HSE06 predicts that rhombohedral Na5Li(O2)3 in R3m, rhombohedral has a calculated electronic band gap of 3.42 eV.

r2SCAN+rVV10 predicts that cubic KTl2Cl6 in Fd-3m, cubic has a volume of 37.0 Å³/atom.

r2SCAN+rVV10 gives orthorhombic MgI2 in Pbcn, orthorhombic a calculated electronic band gap of 2.91 eV.

r2SCAN gives orthorhombic LaTl in Cmcm, orthorhombic (no spin) a volume of 33.3 Å³/atom. Experiment gives LaTl (Pm-3m) a volume of 30.49 Å³/atom (diffraction).

PBE predicts that hexagonal Ce2Si3B in P6/mmm, hexagonal has a magnetic moment per atom of 0.00 μB per atom.

HSE06 predicts that PaCI in Pmmn has a calculated minimum direct band gap of 2.20 eV.

r2SCAN gives trigonal UZr2TaN4 in P3m1, trigonal (remark: the magnetic order is undecided) a magnetic moment per atom of 0.00 μB per atom.

r2SCAN gives Cs3H2 in R32 a volume of 43.7 Å³/atom.

r2SCAN+U predicts that Rh2O3(II)-type Fe2O3 in Pbcn, orthorhombic has a formation energy of -1.65 eV per atom. As measured, Fe2O3 (R-3c) has a formation enthalpy of -824.2 kJ/mol.

r2SCAN+rVV10 gives CsSn2Br4Cl in I4/mcm a volume of 32.6 Å³/atom.

r2SCAN gives rhombohedral RbTlF2 in R-3m, rhombohedral a calculated electronic band gap of 3.90 eV.

r2SCAN predicts that gahnite (ZnAl2O4) has a r2SCAN full-QHA average linear CTE at 300 K of 5.8 ppm/K and a fraction of the positive contribution to thermal expansion canceled by modes with negative Grüneisen parameters at 300 K (r2SCAN) of 0.0 %. As measured, it has a linear thermal expansion coefficient of 10.7 10⁻⁶/K (polycrystal, 343 to 1873 K, dilatometry).

r2SCAN predicts that tetragonal Mn2Sb in P4/nmm has a formation energy of -0.17 eV per atom. Experiment gives Mn2Sb (P4/nmm) a formation enthalpy of -7.8 kcal/mol (298 K).

r2SCAN gives cubic ReMn in Fd-3m, cubic a volume of 14.0 Å³/atom.

r2SCAN+rVV10 gives PbAl2Te4 in I422 a formation energy of -0.49 eV per atom.

r2SCAN+U gives orthorhombic NiCoMnF6 in Cmmm, orthorhombic a volume of 12.0 Å³/atom.

r2SCAN+D4 predicts that hexagonal HfS2 in P6_3/mmc, hexagonal has a crystallographic density Dx of 5.92 g/cm^3 and a formation energy with respect to competing phases of 244 meV/atom. Experiment gives HfS2 (P-3m1) a density of 6.03 g/cm³.

r2SCAN predicts that hexagonal Ba3MgN in P6_3/mmc, hexagonal has a crystallographic density Dx of 3.82 g/cm^3, an atomisation energy per atom of 2.90 eV per atom and a DOS at EF of 0.716 per eV per atom.

r2SCAN+U+rVV10 predicts that monoclinic LiMnRuCl6 in C2, monoclinic has a crystallographic density Dx of 3.24 g/cm^3 and a formation energy with respect to competing phases of 2 meV/atom.

r2SCAN gives BaFe2N2 in I4/mmm a volume of 13.8 Å³/atom.

r2SCAN gives zircon-type EuPO4 a calculated electronic band gap of 0.36 eV.

HSEsol predicts that tetragonal NaAl2SbTe2 in I-4m2, tetragonal has a magnetic moment per atom of 0.00 μB per atom.

PBE gives monoclinic Au2BeAl in P2_1, monoclinic a formation energy of -0.23 eV per atom.

r2SCAN+D4 gives monoclinic C2N2S2 in C2/c, monoclinic a crystallographic density Dx of 1.69 g/cm^3 and a formation energy with respect to competing phases of 570 meV/atom.

r2SCAN+rVV10 gives Pb29O50 in C2/m a crystallographic density Dx of 8.67 g/cm^3, a formation energy with respect to competing phases of 52 meV/atom, an atomisation energy per atom of 3.98 eV per atom and a DOS at EF of 0.05 per eV per atom.

LDA predicts that cubic ordered NiGa0.5Al0.5 in Fm-3m, cubic (compare: mixture) has a V0 (LDA) of 11.39 Å³/atom and an E_f (LDA) of -0.572 eV per atom.

r2SCAN+rVV10 predicts that monoclinic LaY3I6 in Cm, monoclinic has a formation energy of -1.33 eV per atom.

PBE predicts that cubic K2LiScH6 in Fm-3m, cubic has a volume of 14.2 Å³/atom.

r2SCAN with spin-orbit coupling predicts that tetragonal Ta2RhIrSn2 in I-42d, tetragonal has a valley splitting energy at the top of the valence band with the r2SCAN meta-GGA of 0.000 meV.

PBE predicts that Ag3Zr2F14 in C2/m has a volume of 15.9 Å³/atom.

r2SCAN predicts that hexagonal TlZrS2 in P6_3/mmc, hexagonal has a crystallographic density Dx of 6.18 g/cm^3, an atomisation energy per atom of 4.78 eV per atom and a DOS at EF of 0.52 per eV per atom.

r2SCAN predicts that Ba4Fe3HfO12 in R3m has a magnetic moment per atom of 0.00 μB per atom.